Computed values

According to DFT-r2SCAN, Rh5Cu (P4/mmm) (at 16 GPa) has an average DOS within approximately ±0.2 eV of the Fermi level of 1.159 states/eV per atom.

According to r2SCAN+SOC, Cu2GeSiAs4 (I-42m) (remark: doubtful: it includes the strain energy of another functional's geometry) has an E_form of -0.06 eV atom⁻¹.

According to PET-OMat-S (machine-learned potential), β-ZrSi (Cmcm) (remark: without LO-TO splitting) has a highest optical phonon frequency at Γ of 385 1/cm.

According to DFT (LDA), Ge3N4 (P31c) has a computed electronic band gap of 2.43 eV.

According to DFT-PBEsol, Zn2PBr (I-42d) (-1% uniaxial strain along [001]) has a lowest optical phonon frequency at Γ (imaginary shown as negative) of 46.68 1/cm, a mean clamped-ion dielectric constant of 6.719, a n_avg (long-wavelength limit, mean over directions) of 2.592 and an optical birefringence (extraordinary minus ordinary) of 0.033.

At the DFT-HSE06 level, MgHgTe2 (Pmn21) (at 1 GPa) shows a cell length a of 4.585 Å, a unit cell dimension b of 9.109 Å, a unit-cell parameter c of 6.455 Å, a ρ_calc of 5.915 g/cc, an avg. NN distance rNN of 2.785 Å and a shortest Hg–neighbor distance in the first coordination shell of 2.815 Å.

According to DFT-PBEsol, PbSn2ZnTe4 (C2/m) (on the lattice of CdSn2ZnTe4) has a lowest optical phonon frequency at Γ (imaginary shown as negative) of 52.83 1/cm.

At the mBEEF level, Cd3Hg3Se2Te4 (Cm) (+2.4% uniaxial strain along [010], other dimensions held) (remark: doubtful: the gap is so narrow that the bands may be crossed or inverted) shows a computed electronic band gap of 0.11 eV.

According to optB86b-vdW, Al5As4Sb (I-4m2) (remark: doubtful) has a hole effective mass (harmonic mean over directions) of 0.244 m₀.

At the DFT-r2SCAN level, α-SnS (Pnma) (+2% uniaxial strain along [001], other dimensions held) shows an avg. NN distance rNN of 2.637 Å, a shortest S–neighbor distance in the first coordination shell of 2.637 Å and a distance from S to its farthest first-shell neighbor of 2.641 Å.

According to DFT-PBEsol, Ba2TlTaO6 (Fm-3m) (+1.6% uniaxial strain along [001], other dimensions held) has a computed minimum vertical band gap of 2.566 eV.

According to DFT-PBEsol, Ga6P2As3Sb (P-4m2) (remark: without LO-TO splitting) has a highest optical phonon frequency at Γ of 351 1/cm.

At the MS-PBEl level, NbAu2 (P6/mmm) shows a computed electronic band gap of 0.00 eV.

At the DFT-PBEsol level, Ag2ZnCd (I-4m2) (remark: doubtful) shows a ρ0λ along c of 13.25 10⁻¹⁶ Ω m².

According to MS-B86bl, HfNi4Al3 (P4/mmm) has an average DOS within approximately ±0.2 eV of the Fermi level of 0.478 states/eV per atom.

According to DFT-HSE06, ZnCdAs4 (P2/m) has an average DOS within approximately ±0.4 eV of the Fermi level of 0.325 states/eV per atom and an enthalpy of mixing ΔH_mix from the P-3m1 end members CdAs2 and ZnAs2 of 11.46 meV atom⁻¹.

At the DFT-r2SCAN level, AuNiIn (F-43m) (on the lattice of AuAgIn) (remark: without LO-TO splitting) shows a highest optical phonon frequency at Γ of 121 1/cm.

According to rVV10, SnPbSi2Te6 (P312) has a cell volume per atom of 33.2 Å³ per atom.

At the DFT (LDA) level, Ga2O3 (Ia-3) (at 4.5 GPa) shows a computed minimum vertical band gap of 2.841 eV. Measurements on Ga2O3 (β, C2/m) at ambient pressure find a smallest direct gap of 4.9 eV (ARPES).

According to DFT-HSE06, CsZn4BiAs2 (P4/mmm) (at 1 GPa) (remark: without LO-TO splitting) has a highest optical phonon frequency at Γ of 221 1/cm.

According to PET-OMat-S (machine-learned potential), Ga5PAsSb3 (R3m) has a single-crystal elastic constant C44 of 27.60 GPa, a Voigt-Reuss-Hill Poisson ratio ν_VRH of 0.247, a calculated Vickers hardness (empirical relation) of 4.650 GPa, a polycrystalline longitudinal sound velocity of 4.256 km s⁻¹, an aggregate shear-wave velocity VS of 2.467 km s⁻¹ and a Debye temperature ΘD from the average sound velocity of 272.0 K.

According to MACE-MPA-0+D3(BJ) (machine-learned potential), BaSrScNbO6 (Cm) (remark: without LO-TO splitting) has a highest optical phonon frequency at Γ of 783 1/cm.

According to DFT-r2SCAN, Ta3ZrW2 (P4/mmm) (+2% uniaxial strain along [001]) has a lowest optical phonon frequency at Γ (imaginary shown as negative) of 58.52 1/cm.

At the DFT-HSE06 level, Ca2Ta2O7 (Fd-3m) (at 2.5 GPa) shows a computed electronic band gap of 3.80 eV.

According to DFT-PBEsol, Mn3Ge (Fm-3m) (remark: doubtful) has an E_form of -0.16 eV atom⁻¹.

According to DFT-r2SCAN, Pb3SiGe8 (P1) has a ρ_calc of 6.378 g/cc, an avg. NN distance rNN of 2.507 Å, a cell length a of 7.326 Å, a unit cell dimension b of 7.329 Å, a unit-cell parameter c of 7.329 Å and an average distance between Pb and its 4 nearest neighbours of 2.712 Å.

According to DFT-PBEsol, Sn4PbGeSi2 (I-4) has a bulk modulus B of 50 GPa.

According to optB88-vdW, GaBNP (P3m1) (-3.6% biaxial strain in the (0001) plane, other dimensions held) has a hole effective mass (harmonic mean over directions) of 0.408 m₀.

According to r2SCAN+D3(BJ), spinel CdAl2O4 (Fd-3m) (remark: without LO-TO splitting) has a highest optical phonon frequency at Γ of 799 1/cm.

At the DFT-PBEsol level, Ba4SiGe (R-3m) shows a Hill-averaged shear modulus GH of 10.67 GPa, an isotropic Young's modulus in the Voigt–Reuss–Hill (VRH) scheme of 27.74 GPa, a single-crystal elastic constant C11 of 36.57 GPa, a single-crystal elastic constant C12 of 14.72 GPa, a single-crystal elastic constant C13 of 18.28 GPa and a single-crystal elastic constant C33 of 32.95 GPa.

At the DFT-r2SCAN level, HfMg (P4/nmm) (on the lattice of HfCd) shows a ρ0λ along c of 26.25 10⁻¹⁶ Ω m².

According to DFT-PBEsol, NiAl (C2/m) has a bulk modulus B of 164 GPa. In experiments on NiAl (Pm-3m), the bulk modulus is 158 GPa.